DFT results

Crystal; Space group; System; observed; Functional; Remark; Result
tetragonal ScGe (scandium monogermanide); I41/amd; (101) facet, 7.6 Å film; -; HISS; doubtful: it includes the strain energy of another functional's geometry; specific surface energy 1.43 J/m²
tetragonal WRu2Ga; P4/mmm; (110) facet, 4.2 Å film; -; DFT-PBEsol; -; electronic DOS in a window of about ±0.2 eV centered on the Fermi energy 0.783 states/eV per atom
monoclinic Ta2VO6; Cm; -; Ta2VO6 (P42/mnm): volume 11.05 Å³/atom (diffraction); DFT-r2SCAN; -; cell volume per atom 11.6 Å3/atom
monoclinic VNbO4; C2/c; neutral vanadium vacancy (Vac_V), 24-atom cell; -; HISS; -; "calculated largest Eg near the Fermi energy 3.663 eV; calculated gap between the highest occupied and lowest unoccupied levels 3.663 eV; M_tot per cell 3 Bohr magnetons; max. atomic spin moment ms 0.853 Bohr magnetons"
CdZnS2; Pmm2; neutral Zn vacancy (site 1 of 2), 24-atom cell; -; DFT-PBEsol; doubtful; "M_tot per cell 0.456 Bohr magnetons; max. atomic spin moment ms 0.092 Bohr magnetons"
orthorhombic BaZnCl4; Pbcn; (001) facet, 6.8 Å film; -; PET-OMat-S+D3(BJ) (machine-learned potential); -; specific surface energy 0.25 J/m²
orthorhombic KGaSb4; Pnma; aluminum at the gallium position (AlGa), 1 in 8; -; DFT-r2SCAN; -; "a 10.54 Å; unit-cell parameter b 4.242 Å; c-axis length 17.98 Å; avg. dopant–NN distance (4 neighbors) 2.692 Å; relative change in mean atomic volume 0.123 %"
petedunnite (CaZnSi2O6); C2/c; -; -; r2SCAN+rVV10; -; "calculated largest Eg near the Fermi energy 4.955 eV; calculated gap between the highest occupied and lowest unoccupied levels 4.955 eV"
monoclinic ZrCu5Al7; C2; neutral copper vacancy (VCu) (next to 7 Al and 3 Cu), 26-atom cell; -; r2SCAN+SOC; -; electronic DOS in a window of about ±0.4 eV centered on the Fermi energy 0.254 states/eV per atom
cubic V3W; Fm-3m; (110) facet, 10.6 Å film; -; WC; doubtful: it includes the strain energy of another functional's geometry; specific surface energy 2.85 J/m²
Ta2NbMoB4; Amm2; neutral B vacancy (site 1 of 3), 24-atom cell, from the pure elements; -; PBEsol+SOC; -; formation energy E_f 2.42 eV
hexagonal ZrRh6Ge4; P-6m2; neutral rhodium vacancy (VRh) (5-fold site), 33-atom cell, from the pure elements; -; DFT-PBEsol; -; formation energy E_f 1.55 eV
hexagonal HfMo2N3; P6322; -; -; DFT-r2SCAN; -; "a 5.055 Å; c-axis length 5.738 Å; density ρ 10.79 g/cm³; mean NN distance 2.208 Å; minimum interatomic distance 2.202 Å"
hexagonal hafnium diboride; -; nickel at the hafnium position (NiHf), 1 in 8; -; HISS; -; electronic DOS in a window of about ±0.4 eV centered on the Fermi energy 0.131 states/eV per atom
monoclinic InAl3P3As; Cm; neutral indium vacancy (VIn), 48-atom cell, from the pure elements; -; revTPSS; doubtful: it includes the strain energy of another functional's geometry; formation energy E_f 4.03 eV
Fe3Co8NiPd; Cm; -; -; SevenNet-0 (machine-learned potential); -; "polycrystalline shear wave velocity 2.670 km/s; ΘD (elastic) 397.3 K"
trigonal Ba6NiCu; P-31c; gold at the nickel position (AuNi), 1 in 4; -; DFT-HSE06; -; electronic DOS in a window of about ±0.4 eV centered on the Fermi energy 0.824 states/eV per atom
cubic SiC2N4; Pn-3m; -; -; DFT-HSE06; -; a 6.636 Å
monoclinic ZrS3 (zirconium trisulphide); P21/m; gallium at the zirconium position (GaZr), 1 in 8; -; DFT-PBEsol; -; "M_tot per cell 1 Bohr magnetons; max. atomic spin moment ms 0.228 Bohr magnetons"
monoclinic YRh2Pt; C2/m; aluminum at the platinum position (AlPt) (site 1 of 2), 1 in 9; -; DFT-r2SCAN; -; electronic DOS in a window of about ±0.4 eV centered on the Fermi energy 0.658 states/eV per atom
rhombohedral Mg2GeO4 (magnesium orthogermanate); R-3; -; Mg2GeO4 (spinel, Fd-3m): optical gap 5.1 eV (film, spectroscopic ellipsometry); DD-RSH-CAM+SOC; -; calculated Eg 7.90 eV
monoclinic Rb2ThCl2I4; C2/m; -; -; DSH; -; "calculated largest Eg near the Fermi energy 5.384 eV; calculated gap between the highest occupied and lowest unoccupied levels 5.384 eV"
tetragonal PdAu6; P4/mmm; -; -; HISS; -; electronic DOS in a window of about ±0.4 eV centered on the Fermi energy 0.212 states/eV per atom
cubic ZrNbV4; F-43m; titanium at the zirconium position (Ti_Zr), 1 in 4; -; DFT-HSE06; -; electronic DOS in a window of about ±0.4 eV centered on the Fermi energy 1.214 states/eV per atom
orthorhombic Cd4HgS4Te; Imm2; (100) facet, 8.5 Å film; -; vdW-DF-cx; doubtful: it includes the strain energy of another functional's geometry; specific surface energy 0.47 J/m²
ZrMoSi4C6; Pmm2; Hf substituting for Zr, 1 in 4; -; DFT-r2SCAN; -; ΔE_sub -0.16 eV
pyrite-type SiN2; -; (001) facet, 4.4 Å film; -; TASK; -; EA 1.33 eV
triclinic Hf4TaSe10; P-1; titanium at the hafnium position (TiHf) (site 1 of 2), 1 in 8; -; HSE06+D3(BJ); doubtful: it includes the strain energy of another functional's geometry; ΔE_sub 0.83 eV
monoclinic TaNb3P4; Cm; tungsten at the tantalum position (WTa) (site 2 of 2), 1 in 4; -; r2SCAN+SOC; doubtful: it includes the strain energy of another functional's geometry; ΔE_sub 1.22 eV
Ti5Nb; Amm2; (010) surface, 9.8 Å film; -; vdW-DF2; doubtful: it includes the strain energy of another functional's geometry; specific surface energy 1.75 J/m²
NbRu2Cu; P4/mmm; neutral Ru-on-Cu antisite, 32-atom cell; -; r2SCAN+SOC; -; electronic DOS in a window of about ±0.4 eV centered on the Fermi energy 0.827 states/eV per atom
Ni3Sn2; R-3m; (10-11) surface, 4.4 Å film; -; DFT-HSE06; -; calculated Eg 0.00 eV